{"formula": "D022 vanadium trialuminide", "case": "+3% uniaxial strain along [110]", "xc": "DFT (r2SCAN)", "lattice constant a [Å]": 3.798, "lattice constant c [Å]": 8.197, "density [g/cm³]": 3.706, "mean distance to the nearest neighbour [Å]": 2.644, "shortest distance from V to its first shell of neighbours [Å]": 2.644, "longest distance from V to its first shell of neighbours [Å]": 2.794, "experimental value": "unstrained VAl3 (D022, I4/mmm): a = 3.78, c = 8.321 Å"}
{"formula": "silver subfluoride (Ag2F)", "sg": "P-3m1", "case": "+2% uniaxial strain along [1-100]", "xc": "DFT-PBEsol", "lattice constant a [Å]": 2.983, "lattice constant c [Å]": 5.715, "density [g/cm³]": 8.978, "mean distance to the nearest neighbour [Å]": 2.454, "shortest distance from F to its first shell of neighbours [Å]": 2.454, "longest distance from F to its first shell of neighbours [Å]": 2.460, "experimental value": "unstrained Ag2F (P-3m1): density 8.64 g/cm³; unstrained Ag2F (anti-CdI2 type, P-3m1): a = 2.996 Å"}
{"formula": "Na3As-type sodium antimonide", "xc": "DFT (r2SCAN)", "lattice constant a [Å]": 5.327, "lattice constant c [Å]": 9.488, "density [g/cm³]": 2.717, "mean distance to the nearest neighbour [Å]": 3.116, "experimental value": "a = 5.355, c = 9.496 Å (Na3As type), density 2.67 g/cm³ (hexagonal, calculated density)"}
{"formula": "cubic ZrPtGe (zirconium platinum germanide)", "sg": "F4̄3m, #216", "xc": "DFT-PBEsol", "lattice constant a [Å]": 6.128, "density [g/cm³]": 10.36, "mean distance to the nearest neighbour [Å]": 2.653, "shortest distance from Zr to its first shell of neighbours [Å]": 2.653, "longest distance from Zr to its first shell of neighbours [Å]": 2.653}
{"formula": "rhombohedral CaCN₂ (calcium cyanamide)", "sg": "R3̄m, #166", "xc": "DFT-PBEsol", "lattice constant a [Å]": 3.663, "lattice constant c [Å]": 14.78, "density [g/cm³]": 2.324, "mean distance to the nearest neighbour [Å]": 1.538, "experimental value": "a = 3.67, c = 14.85 Å (CsCl2I type), density 2.29 g/cm³ (hexagonal, 298 K)"}
{"formula": "cubic ordered Mg₀.₅Zn₀.₅Ag", "sg": "Fm3̄m, #225", "xc": "DFT-PBEsol", "lattice constant a [Å]": 6.376, "density [g/cm³]": 7.828, "mean distance to the nearest neighbour [Å]": 2.761, "experimental value": "a = 6.452 Å (diffraction)"}
{"formula": "cubic ZnTe (zinc telluride)", "sg": "F4̄3m, #216", "case": "at 0.5 GPa", "xc": "DFT-PBEsol", "lattice constant a [Å]": 6.050, "density [g/cm³]": 5.790, "mean distance to the nearest neighbour [Å]": 2.620, "shortest distance from Zn to its first shell of neighbours [Å]": 2.620, "longest distance from Zn to its first shell of neighbours [Å]": 2.620, "change in volume [%]": -0.933, "experimental value": "ZnTe (F-43m) at ambient pressure: a = 6.102 Å (300 K); ZnTe (zincblende, F-43m) at ambient pressure: density 5.639 g/cm³"}
{"formula": "SnSi3", "sg": "Fmm2", "case": "-0.5% biaxial strain in the (001) plane", "xc": "DFT (r2SCAN)", "lattice constant a [Å]": 4.004, "lattice constant b [Å]": 9.592, "lattice constant c [Å]": 10.22, "density [g/cm³]": 3.436, "mean distance to the nearest neighbour [Å]": 2.414, "shortest distance from Si to its first shell of neighbours [Å]": 2.370}
{"formula": "cristobalite-type boron phosphate", "xc": "DFT (r2SCAN)", "lattice constant a [Å]": 4.355, "lattice constant c [Å]": 6.662, "density [g/cm³]": 2.781, "mean distance to the nearest neighbour [Å]": 1.474, "experimental value": "a = 4.33 Å (powder, X-ray diffraction), density 2.802 g/cm³ (high-cristobalite type, X-ray density)"}
{"formula": "trigonal AlBNP", "sg": "P3m1, #156", "case": "at 2 GPa", "xc": "DFT-PBEsol", "lattice constant a [Å]": 3.147, "lattice constant c [Å]": 5.289, "density [g/cm³]": 3.030, "mean distance to the nearest neighbour [Å]": 1.761, "shortest distance from N to its first shell of neighbours [Å]": 1.588, "longest distance from N to its first shell of neighbours [Å]": 1.588}
{"formula": "Tl", "sg": "P63/mmc", "case": "at 2 GPa", "xc": "DFT (r2SCAN)", "lattice constant a [Å]": 3.494, "lattice constant c [Å]": 5.411, "density [g/cm³]": 11.86, "mean distance to the nearest neighbour [Å]": 3.375, "shortest distance from Tl to its first shell of neighbours [Å]": 3.375, "longest distance from Tl to its first shell of neighbours [Å]": 3.494, "experimental value": "Tl (hexagonal, P63/mmc) at ambient pressure: a = 3.46, c = 5.53 Å; Tl (α, hexagonal, P63/mmc) at ambient pressure: density 11.85 g/cm³ (293 K)"}
{"formula": "pyrite-type platinum diantimonide", "sg": "Pa3̄, #205", "xc": "DFT-PBEsol", "lattice constant a [Å]": 6.459, "density [g/cm³]": 10.81, "mean distance to the nearest neighbour [Å]": 2.676, "experimental value": "a = 6.44 Å, density 10.91 g/cm³ (geversite, from X-ray cell)"}
{"formula": "fcc iridium", "xc": "DFT-PBEsol", "lattice constant a [Å]": 3.830, "density [g/cm³]": 22.73, "mean distance to the nearest neighbour [Å]": 2.708, "mean distance from Ir to its 12 nearest neighbours [Å]": 2.708, "experimental value": "a = 3.839 Å (fcc, synthetic), density 22550 kg/m³ (fcc)"}
{"formula": "D022 niobium trialuminide", "case": "-2% uniaxial strain along [110]", "xc": "DFT-PBEsol", "lattice constant a [Å]": 3.789, "lattice constant c [Å]": 8.596, "density [g/cm³]": 4.680, "mean distance to the nearest neighbour [Å]": 2.650, "shortest distance from Al to its first shell of neighbours [Å]": 2.650, "longest distance from Al to its first shell of neighbours [Å]": 2.865, "experimental value": "unstrained NbAl3 (DO22, I4/mmm): density 4.5 g/cm³ (approximate); unstrained NbAl3 (I4/mmm): a = 3.841, c = 8.641 Å"}
{"formula": "bromellite (beryllium oxide)", "xc": "DFT-PBEsol", "lattice constant a [Å]": 2.696, "lattice constant c [Å]": 4.378, "density [g/cm³]": 3.014, "mean distance to the nearest neighbour [Å]": 1.646, "shortest distance from Be to another atom [Å]": 1.646, "experimental value": "a = 2.7, c = 4.38 Å (wurtzite), density 3.03 g/cm³ (wurtzite)"}
{"formula": "zinc-blende BeS", "sg": "F-43m", "case": "+1.5% uniaxial strain along [111]", "xc": "DFT-PBEsol", "lattice constant a [Å]": 4.853, "density [g/cm³]": 2.387, "mean distance to the nearest neighbour [Å]": 2.097, "shortest distance from S to its first shell of neighbours [Å]": 2.097, "longest distance from S to its first shell of neighbours [Å]": 2.115, "mean transverse strain [%]": -0.240, "experimental value": "unstrained BeS (cubic, F-43m): density 2.36 g/cm³ (298 K); unstrained BeS (zinc blende, F-43m): a = 4.862 Å"}
{"formula": "hawleyite (cadmium sulfide)", "case": "at 2 GPa", "xc": "DFT-PBEsol", "lattice constant a [Å]": 5.760, "density [g/cm³]": 5.022, "mean distance to the nearest neighbour [Å]": 2.494, "shortest distance from S to its first shell of neighbours [Å]": 2.494, "longest distance from S to its first shell of neighbours [Å]": 2.494, "change in volume [%]": -2.929, "experimental value": "CdS (cubic, F-43m) at ambient pressure: density 4.82 g/cm³; CdS (zincblende, F-43m) at ambient pressure: a = 5.835 Å"}
{"formula": "rock-salt TaC", "sg": "Fm-3m", "xc": "DFT-PBEsol", "lattice constant a [Å]": 4.440, "density [g/cm³]": 14.64, "mean distance to the nearest neighbour [Å]": 2.220, "shortest distance from C to its first shell of neighbours [Å]": 2.220, "longest distance from C to its first shell of neighbours [Å]": 2.220, "experimental value": "a = 4.455 Å (B1 (NaCl), MC_x), density 14.5 g/cm³ (cubic, 293 K)"}
{"formula": "rhombohedral Ni₃In₂S₂ (nickel indium sulfide)", "sg": "R3̄m, #166", "xc": "DFT-PBEsol", "lattice constant a [Å]": 5.319, "lattice constant c [Å]": 13.39, "density [g/cm³]": 7.133, "mean distance to the nearest neighbour [Å]": 2.300, "experimental value": "a = 5.365, c = 13.541 Å (powder XRD)"}
{"formula": "orthorhombic ordered Si₀.₅Ge₀.₂₅Sn₀.₂₅", "sg": "Fmm2, #42", "xc": "DFT (r2SCAN)", "lattice constant a [Å]": 4.050, "lattice constant b [Å]": 9.707, "lattice constant c [Å]": 10.33, "density [g/cm³]": 4.047, "mean distance to the nearest neighbour [Å]": 2.448, "shortest distance from Si to its first shell of neighbours [Å]": 2.388}
{"formula": "tetragonal YGaN₂ (yttrium gallium nitride)", "sg": "P4̄m2, #115", "case": "-2% biaxial strain in the (001) plane", "xc": "DFT-PBEsol", "lattice constant a [Å]": 3.389, "lattice constant c [Å]": 4.958, "density [g/cm³]": 5.441, "mean distance to the nearest neighbour [Å]": 2.053, "shortest distance from Ga to its first shell of neighbours [Å]": 2.003, "longest distance from Ga to its first shell of neighbours [Å]": 2.003}
{"formula": "tetragonal intermetallic NiAgCu₂", "sg": "P4/mmm, #123", "xc": "DFT-PBEsol", "lattice constant a [Å]": 3.720, "lattice constant c [Å]": 3.584, "density [g/cm³]": 9.835, "mean distance to the nearest neighbour [Å]": 2.583}
{"formula": "rutile iridium oxide", "case": "+1.2% biaxial strain in the (001) plane", "xc": "DFT-PBEsol", "lattice constant a [Å]": 4.525, "lattice constant c [Å]": 3.129, "density [g/cm³]": 11.62, "mean distance to the nearest neighbour [Å]": 1.968, "shortest distance from Ir to its first shell of neighbours [Å]": 1.968, "longest distance from Ir to its first shell of neighbours [Å]": 1.991, "experimental value": "unstrained IrO2 (rutile, P42/mnm): a = 4.49, c = 3.14 Å; unstrained IrO2 (tetragonal, P42/mnm): density 11.7 g/cm³ (298 K)"}
{"formula": "antifluorite potassium sulfide", "case": "+3% uniaxial strain along [111]", "xc": "DFT-PBEsol", "lattice constant a [Å]": 7.375, "density [g/cm³]": 1.827, "mean distance to the nearest neighbour [Å]": 3.174, "shortest distance from K to its first shell of neighbours [Å]": 3.174, "longest distance from K to its first shell of neighbours [Å]": 3.253, "mean transverse strain [%]": -0.882, "experimental value": "unstrained K2S (C1 (antifluorite), Fm-3m): density 1.805 g/cm³; unstrained K2S (cubic, Fm-3m): a = 7.406 Å"}